InAuNiSn(11-20) slab (space group #156), 6.3 Å film | MACE-MPA-0 (machine-learned potential) | E<sub>surf</sub> 0.77 J/m^2
BiSbSe<sub>2</sub>I<sub>2</sub> (space group #11), atomically thin sheet, 2 layers | PET-OMat-S+D3(BJ) (machine-learned potential) | cleaving energy 0.45 J/m^2
Ba<sub>2</sub>PtH<sub>6</sub>(110) slab (space group #64), 8.2 Å film | PBEsol | E<sub>surf</sub> 0.56 J/m^2
Cu<sub>5</sub>NiO<sub>8</sub> (space group #166) | PBE | N(E) within ~0.4 eV of E<sub>F</sub> 0.743 states/eV per atom | degree of spin polarisation around E<sub>F</sub> 9.50 % | maximum site-projected spin moment 0.529 μB | formation energy referenced to the Fd-3m phases of Ni<sub>3</sub>O<sub>4</sub> and Cu<sub>3</sub>O<sub>4</sub> -38.63 meV atom⁻¹
Ga3AsSb2 (space group P3m1), (11-20) surface, 6.4 Å film | PET-MAD-S 1.6 (machine-learned potential) | E<sub>surf</sub> 0.59 J/m^2
bulk Janus 3R-MoSSe, atomically thin sheet, 4 layers | SCAN (remark: doubtful) | ionization potential 3.77 eV
Tl2NiSnTe4 (space group I-42m), (100) surface, 8.4 Å film | PBEsol | E<sub>surf</sub> 0.26 J/m^2
cubic BaZrO3 (space group Pm-3m), neutral Zr vacancy, 40-atom cell | PW91 (remark: doubtful: the moment doesn't fit the electron count, so bands are partly filled on this k-mesh) | calculated widest band gap in the vicinity of the Fermi level 2.929 eV | calculated energy gap between occupied and unoccupied states 0.000 eV [lab value: undoped BaZrO3 (cubic perovskite, Pm-3m): band gap = 4.74 eV (UV-visible transmittance)]
BiAsF<sub>10</sub> (space group #83) | r2SCAN+D3(BJ) | calculated band gap E<sub>g</sub> 2.94 eV
MoWO<sub>6</sub> (space group #38) | PBE+U | Voigt–Reuss–Hill shear modulus 55.16 GPa | VRH Young's modulus 143.3 GPa | VRH Poisson's ratio 0.299 | longitudinal sound velocity v<sub>l</sub> (polycrystalline) 5.966 km s⁻¹ | isotropic aggregate V<sub>S</sub> 3.197 km s⁻¹ | Θ<sub>D</sub> (elastic) 436.4 K
rhombohedral BiAlO3 (space group R3c), (11-20) surface, 8.0 Å film | r2SCAN | ionization potential 5.89 eV
hexagonal VSi<sub>2</sub>, Ge<sub>Si</sub>, 16.7% Ge | LDA | N(E) within ~0.4 eV of E<sub>F</sub> 0.468 states/eV per atom
Sc<sub>3</sub>InO<sub>6</sub> (space group #146) | PBE | Voigt–Reuss–Hill shear modulus 73.85 GPa | VRH Young's modulus 193.2 GPa | frequency of the highest optical mode at Γ in the computed cell 613.0 cm^-1 | formation energy referenced to the R-3c phases of In<sub>2</sub>O<sub>3</sub> and Sc<sub>2</sub>O<sub>3</sub> 11.90 meV atom⁻¹ | VRH Poisson's ratio 0.308 | longitudinal sound velocity v<sub>l</sub> (polycrystalline) 7.532 km s⁻¹
ScInN<sub>2</sub> (space group #166), Ti<sub>In</sub>, under +1.6% of biaxial strain in the (0001) plane ({111} on the underlying cubic axes), 7.69% Ti | PBEsol | net magnetic moment of the simulation cell (spin only) 1 μB | maximum site-projected spin moment 0.429 μB
Cu<sub>2</sub>InGaO<sub>4</sub> (space group #12), neutral V<sub>Cu</sub>, 32-atom cell | r2SCAN | net magnetic moment of the simulation cell (spin only) 1 μB | maximum site-projected spin moment 0.156 μB
ScGa<sub>2</sub>AlN<sub>4</sub> (space group #156), Zr<sub>Sc</sub>, 1 in 4 | HSE06 | calculated widest band gap in the vicinity of the Fermi level 3.090 eV | calculated energy gap between occupied and unoccupied states 0.000 eV
In<sub>2</sub>Al<sub>2</sub>AsPBi<sub>2</sub> (space group #35) | PBEsol | formation energy referenced to the Pmm2 phases of InAlAsBi and InAlPBi 0.460 meV atom⁻¹
ZrS3 (space group P21/m), N substituting for S (site 3 of 3), under +2% of biaxial strain in the (001) plane, 1 in 24 | rVV10 | net magnetic moment of the simulation cell (spin only) 1 μB | maximum site-projected spin moment 0.255 μB
Ag<sub>4</sub>BrClI<sub>2</sub> (space group #107) | MACE-MPA-0+D3(BJ) (machine-learned potential) (remark: doubtful: it relaxed to a cell whose proportions differ from the given one's by over 8%) | formation energy -0.45 eV/atom
PtCu<sub>5</sub>(10-10) slab (space group #164), 9.1 Å film | r2SCAN | E<sub>vac</sub> − E<sub>F</sub> 4.70 eV
LiRuGa<sub>2</sub>, (110)-oriented slab, about 11 Å thick, with Si for the outermost Ga | PBEsol | E<sub>vac</sub> − E<sub>F</sub> 4.21 eV
TiSn<sub>2</sub>Se<sub>6</sub> (space group #164), neutral V<sub>Se</sub> (site 1 of 3), 36-atom cell, from the pure elements | PBE+D3(BJ) (remark: doubtful: the cells may differ in a second way, such as a distortion that only some of them made, so their differences needn't come from the stated change) | E<sub>f</sub> 1.27 eV
tsumoite (BiTe), neutral V<sub>Bi</sub> (site 3 of 3), 36-atom cell | PBE+D3 | maximum site-projected spin moment 0.209 μB
TaNb(100) slab (space group #65), 9.8 Å film | AM05 (remark: doubtful: it includes the strain energy of another functional's geometry) | E<sub>surf</sub> 2.78 J/m^2
CoB (space group #62) | PBE (remark: doubtful) | N(E) within ~0.2 eV of E<sub>F</sub> 0.216 states/eV per atom
HfTaN<sub>2</sub>(11-20) slab (space group #187), 9.0 Å film | PBEsol | E<sub>vac</sub> − E<sub>F</sub> 4.16 eV
Pb<sub>4</sub>SnSe<sub>5</sub>(11-20) slab (space group #166), 4.3 Å film | PBE (remark: doubtful: it includes the strain energy of another functional's geometry) | E<sub>surf</sub> 0.18 J/m^2
Li<sub>4</sub>Br<sub>3</sub>Cl (space group #221) | PBEsol | relative permittivity ε<sub>r</sub> (electronic contribution, averaged over directions) 3.441 | isotropically averaged refractive index n(λ → ∞) 1.855 | birefringence (n<sub>e</sub> − n<sub>o</sub>) 0.000
hexagonal Gd2O3 (space group P-3m1), (0001) surface, 5.8 Å film | SevenNet-0 (machine-learned potential) | E<sub>surf</sub> 0.77 J/m^2
Si<sub>2</sub>GeSn(11-20) slab (space group #160), 8.2 Å film, hydrogen-capped | PBE | calculated band gap E<sub>g</sub> 1.13 eV
InGa<sub>5</sub>N<sub>6</sub> (space group #156) | LDA | lattice parameter a 3.208 Å | c-axis length 15.79 Å
monoclinic ZrO2 (space group P21/c), (010) surface, 7.8 Å film | HSE06@PBE | calculated smallest direct gap 3.531 eV [lab value: bulk ZrO2 (monoclinic, P21/c): smallest direct gap = 5.3 eV (electron energy loss spectroscopy)]